First-principles data

BiCa<sub>2</sub>F(0 0 1) slab [P2<sub>1</sub>/c, #14], 10.3 Å thick layer by r²SCAN+D3(BJ)-ATM -> γ<sub>surf</sub> 0.47 J m⁻²
Au2Cu13 [P-1], Cd substituting for Au, 1 in 4 by SevenNet-l3i5 (machine-learned potential) -> substitution energy 0.48 eV
Zn<sub>2</sub>Ir<sub>3</sub>Y<sub>3</sub>Mg(0 1 0) slab [Amm2, #38], 6.1 Å thick layer by r²SCAN+SOC (remark: doubtful: it includes the strain energy of another functional's geometry) -> γ<sub>surf</sub> 1.55 J m⁻²
RhRuSrP<sub>2</sub> [I-4m2, #119] by r²SCAN+SOC -> electronic density of states near the Fermi level (within about 0.4 eV) 0.317 states/eV per atom
CsAgTeS3 [P21/c] by PBEsol+D3(BJ) (remark: doubtful: it includes the strain energy of another functional's geometry) -> enthalpy of formation -0.52 eV atom⁻¹
KAs [P212121] by DFT-r2SCAN -> a-axis length 6.442 Å, b-axis lattice constant 6.701 Å, cell parameter along the c axis 11.62 Å; vs lab value: a = 6.425, b = 6.681, c = 11.602 Å (293 K, diffraction, on the paper's own axes)
PtTe<sub>5</sub>(1 0 0) slab [P2/m, #10], 10.2 Å thick layer by DFT (LDA) -> E<sub>vac</sub> − E<sub>F</sub> 4.90 eV
Al<sub>3</sub>TiZr<sub>2</sub> [P6<sub>3</sub>/mmc, #194], neutral antisite aluminum on the titanium sublattice, supercell size: 36 atoms, reference: pure elements by DFT-HSE06 (remark: doubtful: it includes the strain energy of another functional's geometry) -> ΔE<sub>f</sub> -1.15 eV
RuTa<sub>2</sub> [P-3m1, #164], hafnium dopant on a tantalum site (next to 5 Ru and 3 Ta), 1 of 24 replaced by r²SCAN+SOC -> electronic density of states near the Fermi level (within about 0.4 eV) 0.434 states/eV per atom
Zn<sub>3</sub>Mg<sub>2</sub>S<sub>3</sub>Te<sub>2</sub>(11-20) slab [R3m, #160], 4.1 Å thick layer by WC -> VBM depth below vacuum 5.93 eV
Mg3IrAu2 [P4/mmm] by MS0 (remark: doubtful: it includes the strain energy of another functional's geometry) -> enthalpy of formation -0.55 eV atom⁻¹
RaPo [Fm-3m, #225] by HSE12 -> calculated minimum direct band gap 2.420 eV, directionally averaged hole effective mass (harmonic mean) 0.324 m₀
Al<sub>2</sub>CuO<sub>4</sub> spinel, bismuth dopant on a copper site, 1 of 4 replaced by DFT-r2SCAN -> electronic density of states near the Fermi level (within about 0.4 eV) 0.226 states/eV per atom, spin polarization near E<sub>F</sub> -90.82 %, total spin moment per cell 2 μB, maximum local spin moment 0.616 μB
InAuMgCa(1 1 0) slab [C2/m, #12], 4.1 Å thick layer by HSE12s+SOC -> calculated bandgap energy 0.00 eV
Y3AgZn2 [P4/mmm], (101) surface, 10.1 Å film by PET-OMAD-S (machine-learned potential) -> γ<sub>surf</sub> 1.28 J m⁻²
Pt<sub>3</sub>Ge<sub>2</sub>Si<sub>2</sub>(0 0 1) slab [C2/m, #12], 14.9 Å thick layer by DFT-PBEsol -> γ<sub>surf</sub> 1.31 J m⁻²